DFT results

Task: estimate the r2SCAN0 result for NaCl-type CaSe.
Answer: calculated band gap 3.97 eV
When CaSe (Fm-3m) is measured, the band gap is 3.85 eV (NaCl type, single crystal, 2 K, indirect, X conduction band to Γ valence band).

Q: What does r2SCAN-L give for wurtzite CdSe?
A: The lattice constant a is 4.356 Å and the lattice constant c is 7.099 Å.
Experiment gives it a = 6.05 Å.

Task: estimate the revPBE result for cubic Li2O [No. 225].
Answer: elastic constant C33 191 GPa, elastic constant C44 49.8 GPa and elastic constant C66 49.8 GPa
As measured, it has a C44 of 59 GPa (300 K, inelastic neutron scattering).

Q: What does DFT-r2SCAN give for thenardite-type Cd2SiO4?
A: The isotropic shear modulus is 45.5 GPa, the isotropic Young's modulus is 122 GPa, the isotropic Poisson's ratio is 0.343, the elastic constant C11 is 196 GPa, the elastic constant C12 is 70.1 GPa and the elastic constant C13 is 136 GPa.

Task: estimate the r2SCAN0 result for TbInO3 [P63cm].
Answer: volume 13.9 Å³ per atom
When it is measured, the volume is 14.14 Å³/atom (273 K, diffraction).

Q: What does PBE+D3 give for AlB2-type MnB2?
A: The volume is 7.4 Å³ per atom.
Experiment gives it a volume of 7.92 Å³/atom (diffraction).

Task: estimate the r2SCAN+D3 result for Ba2NiWO6 [Fm-3m].
Answer: formation energy -2.66 eV per atom

Q: What does G0W0@HSE06 give for orthorhombic CsDyZnTe3 [No. 63] (at the r2SCAN+rVV10 geometry) (remark: 4f levels left out)?
A: The calculated least direct gap is 2.83 eV.
As measured, CsDyZnTe3 (Cmcm) has a band gap of 2.12 eV (approximate value).